Within PET-OMAD-S (machine-learned potential), SnSi5C4Ge2 (P3m1) is found to have an elastic stiffness constant C44 of 58.53 GPa.
Within PET-OMat-S+D3(BJ) (machine-learned potential), HgZn3S4 (P3m1, #156) is found to have an elastic stiffness constant C44 of 25.19 GPa, a ν_VRH of 0.327, a longitudinal wave velocity of the polycrystalline aggregate of 4.516 km s⁻¹, a transverse wave speed cT in a polycrystalline solid of 2.290 km s⁻¹ and a Debye temperature from elastic constants of 277.2 K.
Within Stillinger-Weber (force field), CdHgSSe (P3m1, #156) is found to have an elastic stiffness constant C44 of 25.11 GPa, a ν_VRH of 0.295, a longitudinal wave velocity of the polycrystalline aggregate of 3.797 km s⁻¹, a transverse wave speed cT in a polycrystalline solid of 2.047 km s⁻¹ and a Debye temperature from elastic constants of 228.5 K.
Within MACE-MPA-0 (machine-learned potential), HfTa2TiSi4 (R3m) is found to have an elastic stiffness constant C44 of 121.1 GPa, a ν_VRH of 0.258, a longitudinal wave velocity of the polycrystalline aggregate of 4.996 km s⁻¹, a transverse wave speed cT in a polycrystalline solid of 2.853 km s⁻¹ and a Debye temperature from elastic constants of 367.1 K.
Within LDA, Cu is found to have an elastic stiffness constant C44 of 114.3 GPa, a ν_VRH of 0.341, a longitudinal wave velocity of the polycrystalline aggregate of 5.534 km s⁻¹, a transverse wave speed cT in a polycrystalline solid of 2.716 km s⁻¹ and a Debye temperature from elastic constants of 409.6 K. Experimentally, Cu (Fm-3m) has a C44 of 75.4 GPa (single crystal, 298 K, adiabatic), a Poisson's ratio of 0.343 (annealed), a longitudinal speed of sound of 4.86 km/s (298 K, isotropic average from elastic moduli), a transverse speed of sound of 2.26 km/s (293 K, isotropic solid) and a Debye temperature of 310 K (fcc, X-ray diffraction).
LaTaP2Cl2 (R-3m, #166) was studied in PET-OMat-S (machine-learned potential), where its elastic stiffness constant C44 equals 25.96 GPa.
Na2BiAsSnS6 (P3, #143) was studied in MACE-MPA-0 (machine-learned potential), where its elastic stiffness constant C44 equals 4.05 GPa, its ν_VRH equals 0.337, its longitudinal wave velocity of the polycrystalline aggregate equals 3.182 km s⁻¹, its transverse wave speed cT in a polycrystalline solid equals 1.579 km s⁻¹ and its Debye temperature from elastic constants equals 181.2 K.
Within PET-OMat-S (machine-learned potential), RhCo2Ag (P3m1, #156) is found to have an elastic stiffness constant C44 of 45.57 GPa, a ν_VRH of 0.322, a longitudinal wave velocity of the polycrystalline aggregate of 4.939 km s⁻¹, a transverse wave speed cT in a polycrystalline solid of 2.531 km s⁻¹ and a Debye temperature from elastic constants of 354.1 K.
RuCoNiSi6 (P3m1) was studied in MACE-MPA-0 (machine-learned potential), where its elastic stiffness constant C44 equals 41.80 GPa, its ν_VRH equals 0.406, its longitudinal wave velocity of the polycrystalline aggregate equals 6.412 km s⁻¹, its transverse wave speed cT in a polycrystalline solid equals 2.550 km s⁻¹ and its Debye temperature from elastic constants equals 358.5 K.
Al4Ta3C6 (R-3m, #166) was studied in PET-OMat-S (machine-learned potential), where its elastic stiffness constant C44 equals 137.8 GPa.
FeGa2Te4 (P-42m, #111) was studied in SevenNet-0 (machine-learned potential) (remark: not the ground state), where its elastic stiffness constant C44 equals 14.15 GPa.
Within r2SCAN+D3(BJ)-ATM, Al2NP (R3m) is found to have an elastic stiffness constant C44 of 57.65 GPa.
Cd2ZnSeTe2 (P3m1) was studied in PET-OMAD-S (machine-learned potential), where its elastic stiffness constant C44 equals 13.86 GPa, its ν_VRH equals 0.344, its longitudinal wave velocity of the polycrystalline aggregate equals 3.426 km s⁻¹, its transverse wave speed cT in a polycrystalline solid equals 1.672 km s⁻¹ and its Debye temperature from elastic constants equals 179.8 K.
Within PBE, B1 HfN is found to have an elastic stiffness constant C44 of 115.5 GPa, a ν_VRH of 0.260, a longitudinal wave velocity of the polycrystalline aggregate of 5.909 km s⁻¹, a transverse wave speed cT in a polycrystalline solid of 3.366 km s⁻¹ and a Debye temperature from elastic constants of 490.4 K. Experimentally, HfN (Fm-3m) has a C44 of 150 GPa (295 K, neutron scattering), a Poisson's ratio of 0.25 (cubic) and a Debye temperature of 421 K (calorimetric).
CdCuO2 (R3m, #160) was studied in SevenNet-l3i5 (machine-learned potential), where its elastic stiffness constant C44 equals 11.49 GPa, its ν_VRH equals 0.433, its longitudinal wave velocity of the polycrystalline aggregate equals 4.516 km s⁻¹, its transverse wave speed cT in a polycrystalline solid equals 1.552 km s⁻¹ and its Debye temperature from elastic constants equals 216.5 K.
LaAu (Pm-3m, #221) was studied in PBEsol, where its elastic stiffness constant C44 equals 20.62 GPa, its ν_VRH equals 0.391, its longitudinal wave velocity of the polycrystalline aggregate equals 3.021 km s⁻¹, its transverse wave speed cT in a polycrystalline solid equals 1.280 km s⁻¹ and its Debye temperature from elastic constants equals 146.2 K.